Calculated properties

CoFe, (110)-oriented film, about 8 Å thick, with Mo for the outermost Co / DFT-PBE / calculated band gap: 0.00 eV
orthorhombic WP2, (010) surface plane, 5.6 Å film / BLYP / E_vac − EF: 4.74 eV
TlGaSeTe in R3m / r2SCAN+D3(BJ) / length of lattice vector a: 4.095 Å / c: 24.99 Å / D_calc: 6.596 g/cc / mean nearest-neighbour distance: 2.659 Å / mean interlayer spacing ⟨d⟩: 8.332 Å
Ti2PbBaO6 in I4mm, No. 107 / PET-OMat-S+D3(BJ) (machine-learned potential) / highest phonon frequency at q = 0 for the cell used in the calculation: 783.8 cm⁻¹
In3PAs2 in C2221, No. 20, (110) surface plane, 17.1 Å film / DFT (LDA) / EA: 4.20 eV
InAl3S6 in R3, No. 146 / MACE-MPA-0 (machine-learned potential) / incompressibility: 90 GPa
RuPb2 in P42/mnm / DFT-PBE / calculated band gap: 0.00 eV
Ta2As3P in Cm, No. 8, (010) surface plane, 8.3 Å film / DFT-PBEsol / surface energy γ: 1.96 J/m²
MoWSi4 in C2/m, No. 12, (100) surface plane, 11.7 Å film / DFT-PBEsol (remark: doubtful: it includes the strain energy of another functional's geometry) / surface energy γ: 2.77 J/m²
Al4GaP4As in Cm, No. 8, (010) surface plane, 7.9 Å film / DFT-PBE / EA: 4.26 eV
GeSiO4 in C2221, (110) surface, 15.2 Å film / optB88-vdW / EA: 4.37 eV
AlInB2Sb4 in Cm, No. 8 / DFT-PBEsol / mean atomic volume: 24.5 Å³/atom
VTaN2 in P-6m2, No. 187, (11-20) surface plane, 7.2 Å film / DFT-PBE / surface energy γ: 2.91 J/m²
AlGaP2 in R3m, No. 160, (11-20) surface plane, 3.9 Å film / DFT-PBE / mean nearest-neighbour distance: 2.302 Å / height difference between the highest and lowest nuclei in the film: 2.335 Å / minimum atomic pair distance r_min: 2.301 Å
TiWO4 in Pmmm, No. 47 / DFT-r2SCAN / mean atomic volume: 10.9 Å³/atom
LiNaSiH6 in F-43m, No. 216, (110) surface plane, 10.0 Å film / PBE+D3(BJ) (remark: doubtful: it includes the strain energy of another functional's geometry) / surface energy γ: 0.54 J/m²
Li3AsO4 in Pmn21, Cl substituting for O (site 3 of 3), 1 in 16 / DFT-r2SCAN / length of lattice vector a: 6.302 Å / b: 5.371 Å / c: 5.188 Å / doped-site bond distance d_avg, averaged over the 4 nearest neighbours: 2.321 Å / relative change in mean atomic volume: 5.933 %
AlIn3P4 in R3m, No. 160, iron substitutional on aluminum, 1 in 4 / DFT (LDA) (remark: doubtful: the moment doesn't fit the electron count, so bands are partly filled on this k-mesh) / total magnetic moment per cell: 3.152 μB / largest local spin magnetic moment μ_spin: 2.459 μB
orthorhombic SiS2 in Ibam / PBE+D3(BJ) / length of lattice vector a: 5.390 Å / b: 9.545 Å / c: 5.520 Å; vs expt.: a = 5.564 Å (structure determination, on the paper's own axes)
α-quartz BeF2 in P3121, No. 152, (0001) surface plane, 5.3 Å film / HSE06@PBE / E_vac − E_VBM: 11.45 eV
HfSSe in P3m1, No. 156, neutral selenium vacancy defect, 27-atom cell / PBE+D3(BJ) / mean outward relaxation of the nearest neighbours around the defect: 0.296 Å / displacement d_max of the most displaced host atom: 0.296 Å
AlP in Imm2, neutral P vacancy, under -1% of biaxial strain in the (110) plane, 32-atom cell / PBEsol+D3(BJ) / calculated maximum gap around the Fermi energy: 1.083 eV / calculated highest occupied to lowest unoccupied eigenvalue gap: 0.000 eV; vs expt.: undoped AlP (phase not stated): band gap 2.45 eV (approximate)
ZnCdTe2 in P3m1, No. 156, (11-20) surface plane, 6.6 Å film / DFT-PBE / EA: 3.43 eV
InAlSc4N6 in Cm, No. 8 / DFT-PBE / conduction-band effective mass: 0.40 m_0